DFT results

Task: estimate the DFT (PBE) result for Hf$_{2}$Ta$_{2}$Si$_{2}$O$_{13}$ [C2].
Answer: ρ$_{calc}$ 5.89 g/cm³, ΔE vs. competing phases 86 meV per atom and E$_{coh}$ 7.09 eV per atom

Q: What does r2SCAN+rVV10 give for RbInSe$_{2}$ [I4/mcm]?
A: The ρ$_{calc}$ is 4.99 g/cm³, the ΔE vs. competing phases is -59 meV per atom and the E$_{coh}$ is 3.34 eV per atom.

Q: What does r2SCAN+U give for MnPdAc2O6 [R-3]?
A: The total magnetic moment per atom is 0.00 μB per atom.

Task: estimate the r2SCAN meta-GGA result for CeCrO₂N [Pnma].
Answer: ΔH$_{f}$ -2.44 eV per atom

Q: What does RPBE give for Rb$_{2}$PdC$_{2}$ [P$\bar{3}$m1] (compare: mixture)?
A: The volume calculated with the RPBE functional is 29.06 Å3/atom and the RPBE formation energy is 0.013 eV per atom.
When it is measured, the volume is 26.30 Å³/atom (diffraction).

Task: estimate the DFT (PBE) result for GaVO$_{4}$ [P$\bar{4}$2$_{1}$m] (treated as non-magnetic).
Answer: ρ$_{calc}$ 5.03 g/cm³ and E$_{coh}$ 5.40 eV per atom

Task: estimate the r2SCAN meta-GGA result for K2BeSnTe4 [I-42m].
Answer: ΔH$_{f}$ -0.72 eV per atom

Q: What does r2SCAN meta-GGA give for cesium barium tin fluoride (Cs₂BaSnF₆) [R3]?
A: The calculated band gap is 4.66 eV.

Task: estimate the DFT (PBE) result for Ca$_{2}$Pd$_{9}$B$_{6}$ [P6/mmm].
Answer: total magnetic moment per atom 0.00 μB per atom

Task: estimate the an optimally tuned hybrid with spin-orbit coupling result for Ba$_{2}$BiTaO$_{6}$ [I4/m].
Answer: calculated band gap 3.41 eV
In the lab, Ba2BiTaO6 (R-3) shows a band gap of 3.2 eV (film, 40 nm, optical absorption).

Q: What does r2SCAN meta-GGA give for Th2AsON [Pmmn]?
A: The total magnetic moment per atom is 0.00 μB per atom.

Q: What does r2SCAN meta-GGA give for CuSiO3 [Pmma]?
A: The shear modulus G is 28 GPa and the Young's modulus (Y) is 69 GPa.